Simulation summary

formula  space group  case  functional  remark  result  observed
trigonal ordered Cd0.5Hg0.5Se(11-20) surface  P3m1  film thickness 8.8 Å  DFT (LDA)  -  E_vac − E_VBM 5.88 eV  -
monoclinic ordered Bi2P2Te1.5S1.5  P2/m  -  AM05  -  computed band gap E_g 0.00 eV  -
AlGaMgO4  R3m  (11-20) surface, 4.8 Å film  HSEsol  -  electron affinity χ 3.39 eV  -
monoclinic ordered Sc0.75Al0.125In0.125N  P2/m  -  DFT-PBE  -  a 5.528 Å; b-axis lattice constant 3.190 Å; cell parameter along the c axis 10.48 Å  -
PbSb2O6-type CaSb2O6(11-20) surface  P-31m  film thickness 10.5 Å  PBE+D4  -  E_vac − E_VBM 7.11 eV  -
orthorhombic MgPb(1 0 0) surface  Pmma  film thickness 8.0 Å  DFT-PBEsol  doubtful  average DOS within approximately ±0.2 eV of the Fermi level 0.641 states/eV per atom  -
hexagonal ordered InGa0.5Al0.5O3  P-6m2  cadmium atom occupying a gallium lattice site (Cd_Ga), 1 of 4 replaced  MACE-MPA-0+D3(BJ) (machine-learned potential)  -  substitution energy E_sub 3.37 eV  -
rhombohedral ScGaO3  R32  -  DFT-PBEsol  -  crystal density 5.081 g cm⁻³; mean nearest-neighbour distance 1.992 Å; a 5.145 Å; cell parameter along the c axis 13.91 Å; average nearest-neighbor distance around Ga (CN = 6) 2.024 Å  -
tetragonal In2GaN3(1 0 0) surface  I-4m2  film thickness 6.9 Å  HSEsol  -  computed lowest direct band-gap energy E_dir 1.418 eV  -
Mo3Re  P4/mmm  neutral Mo vacancy (next to 4 Mo and 4 Re), 32-atom cell  DFT-r2SCAN  -  average outward displacement of the defect's nearest neighbors -0.002 Å; largest host-atom relaxation distance 0.046 Å  -
AlIn2GaTe4  I222  -  DFT (LDA)  -  volume per atom 26.9 Å^3/atom  -
rhombohedral ZrSSe  R3m  2D slab, 1-layer slab  PBE+D3(BJ)  -  cleavage energy 0.42 J/m^2  -
orthorhombic ordered Cd0.8Zn0.2Te  Imm2  -  DFT-PBE  -  computed lowest direct band-gap energy E_dir 0.627 eV  Cd0.8Zn0.2Te (alloy, F-43m): optical gap 1.57 eV (300 K, transmission cut-on energy, optical transmission)
Al4N3F3  C2  (100) surface, 16.4 Å film  DFT-r2SCAN  -  E_vac − E_VBM 4.90 eV  -
trigonal Y3AlIn2N6  P3m1  -  DFT-r2SCAN  doubtful: it includes the strain energy of another functional's geometry  mixing enthalpy with respect to P3m1 YAlN2 and P3m1 YInN2 18.39 meV atom⁻¹  -
Al2AsSb  R3m  (11-20) surface, 10.6 Å film  DFT-HSE06  -  electron affinity χ 4.26 eV  -
BiSbTe3  -  selenium atom occupying a tellurium lattice site (Se_Te) (next to 2 Bi and 1 Sb) in a sheet, 1 of 12 replaced  PET-OMat-S (machine-learned potential)  -  substitution energy E_sub -0.19 eV  -
NaLiNb2O6  R3  Zn substituting for Li, 1 in 4  DFT-PBEsol  -  computed maximum bandgap in the neighbourhood of the Fermi energy 2.636 eV; computed E_LUMO − E_HOMO 0.000 eV  -
Ca2Mg2HfScGe4  Amm2  -  DFT-PBE  doubtful: it includes the strain energy of another functional's geometry  mixing enthalpy with respect to Cmmm CaMgHfGe2 and Cmmm CaMgScGe2 -4.935 meV atom⁻¹  -
trigonal ordered InAs0.5Sb0.5(11-20) surface  P3m1  film thickness 8.9 Å  DFT-PBEsol  -  surface energy γ 0.39 J/m^2  -
orthorhombic ordered Zr0.5Ti0.5AlSb  F222  arsenic atom occupying an antimony lattice site (As_Sb), dopant: As, 12.5%  LAK  -  average DOS within approximately ±0.4 eV of the Fermi level 0.403 states/eV per atom  -
Zr2Nb3SiCN3  Cm  neutral Nb vacancy (5-fold site), 30-atom cell, from the pure elements  DFT-PBE  doubtful: it includes the strain energy of another functional's geometry  ΔE_f 1.18 eV  -
GeSb2SeTe3  -  neutral tellurium-site vacancy (V_Te) (next to 3 Ge and 3 Sb) in a sheet, 28-atom supercell, referenced to the pure elements  PET-OMat-S (machine-learned potential)  -  ΔE_f 1.20 eV  -
rhombohedral ScAl2InO6  R3  -  r2SCAN0  -  computed band gap E_g 6.39 eV  -
orthorhombic Ga2AlAs3(0 1 0) surface  Imm2  film thickness 18.3 Å  PW91  -  electron affinity χ 3.99 eV  -
Ru2CoNiAl4  R-3m  neutral Ni-on-Co antisite, 32-atom cell  DFT-PBEsol  -  average outward displacement of the defect's nearest neighbors 0.024 Å; largest host-atom relaxation distance 0.025 Å  -
Ga2SeS  R3m  sheet, 3 layers  PBEsol+D3(BJ)  doubtful  E_vac − E_VBM 5.16 eV  -
trigonal InAl2P3(11-20) surface  P3m1  film thickness 6.0 Å  DFT-PBE  -  surface energy γ 0.79 J/m^2  -
monoclinic IrNi3GeSi3  Pm  aluminum atom occupying a silicon lattice site (Al_Si) (next to 2 Ge, 1 Ir and 5 Ni), 1 of 12 replaced  DFT-PBEsol  -  a 5.258 Å; b-axis lattice constant 3.368 Å; cell parameter along the c axis 5.798 Å; doped-site bond distance d_avg, averaged over the 8 nearest neighbours 2.535 Å; ΔV_atom/V_atom 0.337 %  -
FeB-type TiSi(1 0 0) surface  -  film thickness 9.7 Å  PET-MAD-S 1.6 (machine-learned potential)  -  surface energy γ 2.66 J/m^2  -
α-quartz SiO2  P3121  (0001) surface, 5.5 Å film  HSE06+D3(BJ)  -  computed band gap E_g 5.26 eV  bulk SiO2 (quartz, P3121): band gap 9.0 eV (approximate)
SnSSe  P63mc  sheet, 2 layers  PBE+D3(BJ)  -  computed band gap E_g 0.80 eV  SnSSe (alloy, P-3m1): band gap 1.59 eV (nanostructure, diffuse reflectance)